DFT results

crystal & symmetry & case & observed & method & remark & result \\
\hline
Hf$_6$CoPd$_2$ & Amm2 & - & - & PET-OMat-S (machine-learned potential) & - & mean atomic volume 19.2 Å³ per atom \\
γ′-trinickel aluminide & - & - & saturation moment per atom = 0.0563 μB (magnetization measurement) & r²SCAN & - & total magnetic moment per atom 0.22 μB per atom \\
InWO$_4$F & C2/m & neutral V$_{W}$ defect, 42-atom supercell, elemental reference states & - & mBEEF & doubtful: it includes the strain energy of another functional's geometry & energy of formation 18.06 eV \\
PbVAsO6 & P312 & (11-20) surface, 10.0 Å film & - & GGA-PBEsol & - & electron affinity 5.41 eV \\
Hf$_2$ZrTaSi$_2$ & Fmm2 & W$_{Hf}$ defect, 1/12 substitution & - & r²SCAN & - & ΔE$_{sub}$ 1.24 eV \\
(110) TiMo$_2$ surface & I4/mmm & 6.6 Å thick film & - & LDA & doubtful: it includes the strain energy of another functional's geometry & surface formation energy 3.02 J m⁻² \\
Cd$_5$Zn$_2$Se$_3$Te$_4$ & R3m & Sb$_{Se}$ defect (site 2 of 3), 1/9 substitution & - & MS-B86bl & doubtful & net magnetic moment of the simulation cell (spin only) 0.171 μB; largest local magnetic moment (spin contribution) 0.016 μB \\
Sc$_4$AlN$_3$ & P6$_3$/mmc & Ga$_{Al}$ defect, 25% Ga doping & - & r²SCAN & - & DOS within ~0.4 eV of E$_F$ 0.228 states/eV per atom \\
In4Ga2Se5S & P3m1 & neutral In vacancy (site 3 of 4), 36-atom cell, from the pure elements & - & rVV10 & doubtful & energy of formation 2.41 eV \\
(010) Ba$_2$CaMoO$_6$ surface & C2/m & 11.7 Å thick film & - & r²SCAN & - & ionization energy 5.16 eV \\
A15 V$_3$Ir & Pm-3n & Co$_{Ir}$ defect, 1/8 substitution & - & r2SCAN+SOC & - & DOS within ~0.4 eV of E$_F$ 0.763 states/eV per atom \\
(100) CaNiSiGe$_2$ surface & I4mm & 8.4 Å thick film & - & LDA & doubtful: it includes the strain energy of another functional's geometry & surface formation energy 1.09 J m⁻² \\
ZrTiN & C2/m & - & - & HSE12s & - & computed band gap 0.00 eV \\
anti-bixbyite magnesium nitride & - & - & formation enthalpy = -0.9558 eV/atom (298 K) & r²SCAN & - & enthalpy of formation -0.92 eV atom⁻¹ \\
YCu$_6$Ga$_6$ & C2/m & neutral V$_{Cu}$ defect (site 2 of 2), supercell size: 26 atoms & - & r2SCAN+SOC & - & DOS within ~0.4 eV of E$_F$ 0.267 states/eV per atom \\
(110) SnGeO$_4$ surface & I4$_1$md & 9.2 Å thick film & - & rigid-ion Morse (force field) & - & surface formation energy 1.96 J m⁻² \\
NaHgPO4 & Cmcm & Si substituting for P, 1 in 4 & - & r²SCAN & - & net magnetic moment of the simulation cell (spin only) 0.999 μB; largest local magnetic moment (spin contribution) 0.329 μB \\
BaGaAl & P4/nmm & - & - & N12-SX & - & computed band gap 0.00 eV \\
Cs$_4$Au$_3$Ag & Pmm2 & - & - & r²SCAN & - & computed ε(lowest unoccupied) − ε(highest occupied) 0.000 eV \\
Ti$_4$GaSiC$_2$ & P-6m2 & - & - & GGA-PBEsol & - & DOS within ~0.4 eV of E$_F$ 0.372 states/eV per atom \\
VIrCoGa & F-43m & Au$_{Co}$ defect, 1/8 substitution & - & AM05 & - & DOS within ~0.4 eV of E$_F$ 0.773 states/eV per atom; spin polarisation near the Fermi level 35.72 %; net magnetic moment of the simulation cell (spin only) 15.55 μB; largest local magnetic moment (spin contribution) 1.387 μB \\
Rb$_2$MgMnF$_6$ & P4/mmm & neutral V$_{Rb}$ defect, 30-atom supercell, elemental reference states & - & r2SCAN+rVV10 & not the ground state & energy of formation 4.01 eV \\
TaB2 & P-3m1 & Rh substituting for Ta, 1 in 18 & - & mBEEF & doubtful: it includes the strain energy of another functional's geometry & ΔE$_{sub}$ 1.32 eV \\
BaSrIrBiO$_6$ & P1 & - & - & LDA & doubtful: it includes the strain energy of another functional's geometry & enthalpy of formation -2.15 eV atom⁻¹ \\
Ni$_2$Mo$_3$O$_8$ & P6$_3$mc & Sb$_{Mo}$ defect, 1/6 substitution & undoped Ni2Mo3O8 (polar hexagonal A2Mo3O8 (kamiokite type), P63mc): band gap = 1.7 eV (single crystal, optical transmittance) & PBE0-1/3 & - & computed maximum gap around the Fermi energy 2.577 eV; computed ε(lowest unoccupied) − ε(highest occupied) 2.577 eV; net magnetic moment of the simulation cell (spin only) 7 μB; largest local magnetic moment (spin contribution) 1.803 μB \\
Tl$_2$ZrS$_3$ & P2$_1$/m & neutral V$_{S}$ defect (3-fold site), supercell size: 24 atoms & - & revPBE0 & - & computed maximum gap around the Fermi energy 1.067 eV; computed ε(lowest unoccupied) − ε(highest occupied) 0.605 eV \\
(100) Cs$_2$TcBr$_4$I$_2$ surface & I4/mmm & 11.7 Å thick film & - & r²SCAN & - & surface formation energy 0.12 J m⁻² \\
UCoP2 & P4/nmm & (100) surface, 5.5 Å film & - & GGA-PBEsol & - & work function φ 3.75 eV \\
In$_3$GaSeS$_3$ & Pm & Pb$_{In}$ defect (next to 1 In and 3 S), 1/12 substitution & - & r²SCAN & - & ΔE$_{sub}$ 1.40 eV \\
Sc$_4$Pt$_2$AgZn & R-3m & - & - & SevenNet-0 (machine-learned potential) & without LO-TO splitting & ω$_{max}$(Γ) 199 cm⁻¹ \\
Hf$_2$CrN$_3$ & Immm & neutral B$_{i}$ defect, supercell size: 30 atoms & - & HSE06 & - & DOS within ~0.4 eV of E$_F$ 0.207 states/eV per atom; spin polarisation near the Fermi level -11.15 %; net magnetic moment of the simulation cell (spin only) 12.5 μB; largest local magnetic moment (spin contribution) 3.011 μB \\
CdMn$_2$Br$_6$ & - & S$_{Br}$ defect in a sheet, 1/24 substitution & - & GAM & doubtful: it includes the strain energy of another functional's geometry & ΔE$_{sub}$ 2.07 eV \\